Computed values

compound & space group & system & lab value & method & remark & result \\
\hline
CdZn3SeTe2S & Pm & - & - & DD-r2SCANH & - & computed band gap 1.69 eV \\
ordered AlP0.6As0.4 & R3m & +1.2% biaxial strain in the (0001) plane & - & r2SCAN & - & computed smallest direct gap 2.684 eV \\
GeSe & R-3m & +3.6% shear strain between [1-100] and [11-20] & unstrained GeSe (gamma, hexagonal layered, P63mc): highest zone-centre phonon 269 cm⁻¹ (Raman spectroscopy) & r2SCAN+rVV10 & without LO-TO splitting & top optical phonon 258 cm-1 \\
Pt6AlGe & I-42m & - & - & r2SCAN & - & energy of formation -0.52 eV/atom \\
HfV2S2Se3Te & Cm & - & - & rVV10 & - & volume 22.4 Å³/atom \\
Ba2AuCu & R3m & -2.4% uniaxial strain along [1-100] & - & r2SCAN+SOC & - & density of states within about 0.2 eV of the Fermi level 0.675 states/eV per atom; mean Fermi velocity 3.347 10⁵ m/s \\
CsLiHgS2 & I-4m2 & - & - & PBEsol & - & mean electron mass 0.21 m_e \\
La3Y3Au4Zn2 & I4/mmm & - & - & r2SCAN+SOC & - & density of states within about 0.4 eV of the Fermi level 0.701 states/eV per atom; energy of mixing from Y3Au2Zn and La3Au2Zn in the P4/mmm structure 25.21 meV/atom \\